CdYO2Cl [P3m1] / r2SCAN+U / calculated band gap: 2.85 eV
tetragonal AuCsBr3 perovskite [I4/mmm] / DFT-r2SCAN / theoretical density: 5.41 g/cc / decomposition energy ΔEd (compound minus competing phases): -46 meV atom⁻¹ / atomization energy per atom: 2.66 eV/atom
Pd10Hf9 [P4/mmm] / DFT-r2SCAN / magnetic moment: 0.21 μB/atom
ordered Cs0.75Li0.25Sn [Pmmn] / DFT-PBE / theoretical density: 3.99 g/cc / decomposition energy ΔEd (compound minus competing phases): -3 meV atom⁻¹ / atomization energy per atom: 2.39 eV/atom
RbScF4 [Pmmn] / r2SCAN+rVV10 / calculated band gap: 6.77 eV
Zr3Pd3Ga2Te [P3m1] / DFT-r2SCAN / theoretical density: 7.80 g/cc / atomization energy per atom: 4.90 eV/atom
SnAuGd [P63mc] / DFT-r2SCAN / negative of the reaction energy for N2 uptake: 2.17 eV per molecule / gravimetric N2 uptake in the first step: 3.0 %
BiPtSr [Pnma] / DFT-PBE / theoretical density: 10.20 g/cc / decomposition energy ΔEd (compound minus competing phases): -38 meV atom⁻¹ / atomization energy per atom: 4.00 eV/atom / DOS(EF): 0.53 per eV per atom
CrTaO4 [P2/c] / DFT-r2SCAN / magnetic moment: 0.00 μB/atom
MgLiF3 [Pnma] / DFT-PBEsol / magnetic moment: 0.00 μB/atom
double perovskite Ca2NaIO6 / DFT-r2SCAN / volume: 12.6 Å3/atom
TiB2 [I41/amd] / DFT-r2SCAN / magnetic moment: 0.00 μB/atom
SrEuC2O6 [R-3] / DFT-r2SCAN / theoretical density: 4.16 g/cc / decomposition energy ΔEd (compound minus competing phases): 55 meV atom⁻¹ / atomization energy per atom: 6.00 eV/atom
hexagonal GaTe / optB86b-vdW / theoretical density: 5.33 g/cc; vs observed: GaTe (monoclinic, C2/m): density = 5.44 g/cm³
Fe2NiLi2O5 [Cmcm] / r2SCAN+U / theoretical density: 4.92 g/cc / decomposition energy ΔEd (compound minus competing phases): 13 meV atom⁻¹
Rb2Mn2HF5 [Cm] / r2SCAN+U / theoretical density: 4.16 g/cc / decomposition energy ΔEd (compound minus competing phases): 16 meV atom⁻¹
Y3Pt7Al2 [R-3m] / DFT-PBE / volume: 18.4 Å3/atom
RuCrV2P4 [Cmce] / DFT-r2SCAN / E_f: -0.69 eV/atom
In2Ni4Tm [I4/mmm] / DFT-r2SCAN / volume: 15.5 Å3/atom
NdMnNiGe2 [Cccm] / DFT-r2SCAN (remark: 4f moments left out) / highest magnetic moment on any atom: 3.56 μ_B / magnetisation μ0M: 0.00 T / absolute value of the spin polarization at EF: 0.0 % / ferromagnetic stabilization energy relative to the lowest competing magnetic order: -108 meV per magnetic atom
MgH2 [Pa-3] / DFT-HSE06 / E_f: -0.19 eV/atom; vs observed: MgH2 (phase not stated): formation enthalpy = -76 kJ/mol (from standard enthalpy of decomposition to metal and H2)
AuCu3-type Ga3Lu / DFT-r2SCAN / volume: 18.0 Å3/atom; vs observed: volume = 18.11 Å³/atom (diffraction)
MnLu2S4 [Fd-3m] / DFT-r2SCAN / E_f: -1.99 eV/atom
Ba2HoTaO6 [I4/m] / DFT-HSE06 / volume: 14.9 Å3/atom